Calculated properties

We ran HSE06+D3 on antifluorite K2O (Fm-3m) and found that its volume is 20 Å³/atom. In the lab, K2O (Fm-3m) shows a volume of 22.22 Å³/atom (diffraction). When DyGG (Ia-3d, #230) is calculated with PBE+D3, the volume is 12 Å³/atom. Experiment gives it a volume of 11.65 Å³/atom (300 K, diffraction). We ran DFT (PBEsol) on B2 TiOs (Pm-3m, #221) and found that its volume is 14 Å³/atom. In experiments on it, the volume is 14.47 Å³/atom (diffraction). We ran r²SCAN+D3 on lawrencite (FeCl2) (R-3m) (remark: D3 may have made this false) and found that its volume is 21 Å³/atom. Experiment gives it a volume of 21.91 Å³/atom (diffraction).